DFT results

Calculations on a sheet of Ga2TeSe (+4.5% uniaxial strain along a shortest lattice vector, other dimensions held) with DFT (PBE) yield a strain energy E<sub>s</sub> of 11.40 meV per atom and a uniaxial membrane stress (negative in compression) of 2.351 N/m. With DFT (PBEsol), we obtain for C1 Hf1 N2 Ti2 (Imm2) (+0.5% uniaxial strain along [100]) a longest Hf–X distance (X = first-shell neighbor) of 2.223 Å and an average lateral strain of -0.109 %. With DFT (PBEsol), we obtain for O4 Si1 Sn1 (P2) (-1.5% uniaxial strain along [010]) a strain energy E<sub>s</sub> of 0.408 meV per atom and a σ<sub>uniaxial</sub> (tensile > 0) of -0.469 GPa. With MACE-MPA-0 (machine-learned potential), we obtain for O6 Pb2 Ti1 Zr1 (P4/mmm) a B<sub>0</sub> of 166 GPa. Experiment gives PbZr0.5Ti0.5O3 (alloy) a bulk modulus of 76 GPa (ceramic, sample possibly porous). With DFT (PBE), we obtain for Ge3 Sn5 (P-43m) a Poisson's ratio (Hill) of 0.250, a Vickers hardness H<sub>V</sub> from an empirical formula of 3.880 GPa, a longitudinal sound speed in the polycrystalline material of 3.814 km s⁻¹, a S-wave velocity of the polycrystalline material of 2.203 km s⁻¹ and an elastic Debye temperature θ<sub>D</sub> of 229.8 K. Calculations on Hg1 Se1 Te2 Zn2 (P3m1) (+1.5% biaxial strain in the (10-10) plane) with r2SCANh yield a calculated E<sub>g</sub> of 0.9 eV. With PBE+D3(BJ), we obtain for Bi1 Br8 Nb1 (C2/m) (+0.75% biaxial strain in the (001) plane) a longest Bi–X distance (X = first-shell neighbor) of 2.921 Å and a (001) out-of-plane strain of -0.513 %. With PBEsol+D3, we obtain for CuGaCl4 (Cmmm) (at 4 GPa) (remark: doubtful) a m<sub>h</sub>* (harmonic average over directions) of 1.864 m_0. Calculations on Ag1 Au1 O1 (Cmme) (at 2.5 GPa) with PET-MAD-S 1.6 (machine-learned potential) yield a volume per atom of 17 A^3/atom. Calculations on MoSn2S6 (C2/m) (-3.6% biaxial strain in the (001) plane) with rSCAN yield a density of states within about 0.2 eV of the Fermi energy of 0.278 states/eV per atom, a spin polarisation of the electronic states near the Fermi level of 37.64 % and a max. atomic spin moment m<sub>s</sub> of 1.130 μB. Calculations on α-AgAlO<sub>2</sub> with SevenNet-0 (machine-learned potential) (remark: without LO-TO splitting) yield a top zone-centre optical mode of 629 cm^-1. When it is measured, the highest zone-centre phonon is 711 cm⁻¹ (3-layer polytype, powder, Raman). Calculations on CsKMgSe2 (P-4m2) with r2SCAN meta-GGA yield a CBM effective mass of 0.32 m_0.